DFT results

## KCuAl2Te4 (Ama2)
r2SCAN+rVV10 results
magnetic moment: 0.0 μB per atom

## ScPt₂Si (Cmcm)
r2SCAN+rVV10 results
magnetic moment: 0.0 μB per atom

## ZnAl₂S₄ (I-4)
DFT (PBEsol) results
magnetic moment: 0.0 μB per atom

## Sc₂Ge₂O₇ (P4₁2₁2)
hybrid DFT (HSE06) results
calculated minimum direct energy gap: 5.93 eV

## tolovkite (IrSbS)
DFT (r2SCAN) results
E_f: -0.6 eV/atom

## BN (Immm)
r2SCAN+D4 results
static relative permittivity: 7
experimental value: BN (phase not stated): static permittivity 7.1 (298 K, from infrared measurement)

## Sb₂O₂IBr (Cm)
r2SCAN with spin-orbit coupling results
fraction of the CBM spin texture along a single axis (r2SCAN): 89 %
CBM spin splitting (r2SCAN): 22 meV
r²SCAN spin-splitting energy ΔE at the VBM: 188 meV
r²SCAN linear spin-splitting constant α_CBM: 0.25 eV Å
valence-band-edge valley splitting calculated with r²SCAN: 188 meV

## LuSnSbO₆ (P312)
hybrid DFT (HSE06) results
volume: 13 A^3/atom

## AuHS (C2/m)
r2SCAN, of the electrons alone results
birefringence: 0.435
index of refraction (n): 2.334

## KAuBr₂ (I-42m)
r2SCAN+rVV10 results
volume: 31 A^3/atom

## In₂TiO₅ (Pnma)
DFT (r2SCAN) results
volume: 12 A^3/atom

## Pb₂UO₅ (C2/c), temperature: 300
Boltzmann equation in r2SCAN results
r2SCAN BTE lattice thermal conductivity at 300 K, averaged over x, y and z: 1.47 W/(m K)

## Sr₃(BO₃)₂ (R-3c)
r2SCAN+rVV10 results
larger of the average electron and hole effective masses: 2.82 m_0
mean effective mass ratio max(me*, mh*)/min(me*, mh*): 5.85

## CsGaSe₂ (C2/c)
DFT (r2SCAN) results
electron effective mass in the lightest direction: 0.46 m_0
heaviest principal electron mass: 7.66 m_0
electron effective mass for density of states calculations: 1.92 m_0
splitting between the lowest and next conduction bands at the conduction band minimum: 0.90 eV
minimum energy separation to the next conduction band for states near the CBM: 0.44 eV
energy separation between the CBM and the opposite-spin conduction band edge: 0.00 eV

## LiBe₂(BO₃)F₂ (R32)
r2SCAN+rVV10 results
lowest optical phonon frequency ω_opt(Γ): -80 cm^-1
highest Γ-point phonon frequency including LO–TO splitting: 1411 cm^-1

## PbSb2O6-type SrSb₂O₆ (P-31m)
r2SCAN+rVV10 results
magnetic moment: 0.0 μB per atom

## RuOsB₄ (Pmm2)
DFT (r2SCAN) results
magnetic moment: 0.0 μB per atom

## Ca5Ga3 (I4/mcm)
DFT (r2SCAN) results
flat-surface absorptance averaged over the solar spectrum: 43 %
plasmonic quality factor −ε1/ε2 at 633 nm: 0.14
R at 633 nm: 54 %
luminous transmittance in daylight (10 nm film): 29 %
difference in %R between polarizations (λ = 633 nm): 0 points
ratio of the second-largest to the largest principal plasma energy: 0.85

## Na₁₂BeTe₃F₈ (I-43m)
DFT (r2SCAN) results
volume: 17 A^3/atom

## NaPdAg6 (Fm-3m)
DFT (PBE) results
magnetic moment: 0.0 μB per atom

## Cs4BaI6 (C2/m)
r2SCAN+rVV10 results
magnetic moment: 0.0 μB per atom

## D022 TaPt₃
DFT (r2SCAN) results
intrinsic resistivity at 300 K: 12 micro-ohm cm

## Ni₂MnIn (Fm-3m)
DFT (PBE) results
volume: 14 A^3/atom
experimental value: volume 14.01 Å³/atom (diffraction)

## NbSeBr3 (P63/m)
hybrid DFT (HSE06) results
calculated minimum direct energy gap: 1.53 eV